Computed values

| crystal | symmetry | case | method | result | expt. |
|---|---|---|---|---|---|
| ordered In0.5Ga0.5N | Cm, no. 8 | +2.4% biaxial strain in the (010) plane | PET-OMAD-S (machine-learned potential) | volume 13.8 Å³ per atom | - |
| Mg4Sb2Se | P4/mmm, no. 123 | - | LDA | formation enthalpy -0.36 eV/atom | - |
| TiSiO4 (titanium orthosilicate) | P2, no. 3 | +3% biaxial strain in the (100) plane, other dimensions held | PBEsol | mean distance to the closest neighbouring atom 1.679 Å; smallest first-neighbour distance of oxygen 1.626 Å; maximum first-shell O–neighbour separation r_max 1.817 Å | - |
| S2SeSn3 | P-3m1, no. 164 | - | r2SCAN | Hill-averaged shear modulus G_H 32.04 GPa; E_Hill 80.81 GPa; c11 96.88 GPa; c12 29.65 GPa; c13 42.84 GPa; c33 82.97 GPa | - |
| BaHf3O9Sr2 | P4/mmm, no. 123 | - | PBE | theoretical energy band gap 3.79 eV | - |
| Ta3Se2 | Aem2 | on the lattice of Ta3S2 | PBE | N(E) within ~0.4 eV of E_F 0.183 states/eV per atom | - |
| M'-YTaO4 | P2/c | started as Pc | SevenNet-l3i5+D3(BJ) (machine-learned potential) | formation enthalpy -3.31 eV/atom | formation enthalpy = -2067 kJ/mol, or -3.571 eV/atom (M' monoclinic, powder, 298 K, oxide melt solution calorimetry with literature oxide enthalpies) |
| ordered Mg0.5Cd0.5Se | I-42d, no. 122 | - | PBEsol | bulk elastic modulus 50 GPa | - |
| TiW | Cmmm, no. 65 | - | PBE | N(E) within ~0.2 eV of E_F 1.400 states/eV per atom; average v_F 4.047 10⁵ m/s | - |
| Pt3Se4Te2 | P3m1 | -1% biaxial strain in the (0001) plane | rev-vdW-DF2 | lattice parameter a 3.853 Å; lattice parameter c 15.27 Å; theoretical density 9.779 g cm⁻³; mean distance to the closest neighbouring atom 2.587 Å; smallest first-neighbour distance of tellurium 2.647 Å; maximum first-shell Te–neighbour separation r_max 2.653 Å | - |
| CdPbS2 | P4/mmm, no. 123 | at 6 GPa | PBEsol | theoretical energy band gap 0.00 eV | - |
| WSe2 (tungsten diselenide) | - | 2D sheet, on the lattice of WS2 | PBE | E_vac − E_VBM 4.96 eV | - |